{"compound": "Ca₂Ag", "space_group": "I4/mmm, no. 139", "method": "BEEF-vdW", "density of states within about 0.2 eV of the Fermi level [states/eV per atom]": 0.960, "mean Fermi velocity [10⁵ m/s]": 4.089, "Drude plasma energy (mean over directions) [eV]": 4.418, "Drude plasma energy (in the basal plane) [eV]": 4.356, "Drude plasma energy (along c) [eV]": 4.541, "resistivity times mean free path, ρλ (mean over directions) [10⁻¹⁶ Ω m²]": 14.30}
{"compound": "InAl₄As₃Sb₂", "space_group": "Imm2, no. 44", "method": "LAK", "remark": "doubtful: it includes the strain energy of another functional's geometry", "formation energy [eV per atom]": -0.38}
{"compound": "PtAu₃", "space_group": "Pmmm, no. 47", "method": "LDA (VWN)", "density of states within about 0.2 eV of the Fermi level [states/eV per atom]": 0.385, "mean Fermi velocity [10⁵ m/s]": 7.430}
{"compound": "Sn₃Ge₄C", "space_group": "P3m1, no. 156", "method": "DFT (PBEsol)", "density of states within about 0.2 eV of the Fermi level [states/eV per atom]": 0.132}
{"compound": "Ti2Cd", "space_group": "I4/mmm", "method": "LDA+SOC", "remark": "without LO-TO splitting", "highest zone-center phonon frequency [cm⁻¹]": 279}
{"compound": "La₂PtMgN", "space_group": "P4/mmm, no. 123", "method": "optB86b-vdW", "volume [Å³ per atom]": 21.2}
{"compound": "CsI₂", "space_group": "C2/m, no. 12", "system": "[010], [100] shear strain component = +4.5%", "method": "MACE-MPA-0+D3(BJ) (machine-learned potential)", "remark": "without LO-TO splitting", "highest zone-center phonon frequency [cm⁻¹]": 173}
{"compound": "ordered In₀.₅Al₀.₅N", "space_group": "P3m1, no. 156", "system": "(112̄0) biaxial strain, ε = -1%", "method": "r2SCAN meta-GGA", "energy relative to the unstrained cell [meV/atom]": 2.843, "mean in-plane stress, positive in tension [GPa]": -3.327}
{"compound": "WMo₂", "space_group": "P1̄, no. 2", "system": "(010) biaxial strain, ε = +1.5%", "method": "r2SCAN meta-GGA", "lattice constant a [Å]": 2.782, "lattice constant b [Å]": 5.182, "lattice constant c [Å]": 6.973, "density [g/cm³]": 12.99, "mean distance to the nearest neighbour [Å]": 2.704, "shortest distance from Mo to its first shell of neighbours [Å]": 2.703}
{"compound": "Lu2Si2O7", "space_group": "C2/m", "method": "HSE06 hybrid DFT", "calculated band gap [eV]": 6.54, "experiment": "optical gap 7.15 eV (10 K, exciton peak in synchrotron VUV luminescence excitation)"}
{"compound": "Sc₂PdAu₃", "space_group": "P4mm, no. 99", "method": "HSE06 hybrid DFT", "remark": "without LO-TO splitting", "highest zone-center phonon frequency [cm⁻¹]": 238}
{"compound": "CTe2", "space_group": "Pa-3", "system": "at 6 GPa", "method": "B3LYP", "calculated smallest direct gap [eV]": 1.386}
{"compound": "CdAl₄N₄Te", "space_group": "R3m, no. 160", "method": "DFT (PBEsol)", "formation energy [eV per atom]": -1.00}
{"compound": "β-As₂Te₃", "system": "uniaxial strain ε = -4.5% along [0001]", "method": "rVV10", "volume [Å³ per atom]": 29.0, "experiment": "unstrained As2Te3 (C2/m): volume 28.47 Å³/atom (diffraction)"}
{"compound": "Cd₂Al₂Se₅", "space_group": "P3̄m1, no. 164", "method": "r2SCAN+D3(BJ)", "calculated band gap [eV]": 1.08}
{"compound": "V₆Pd₂CuAu", "space_group": "Amm2, no. 38", "method": "HSE06 hybrid DFT", "volume [Å³ per atom]": 13.7}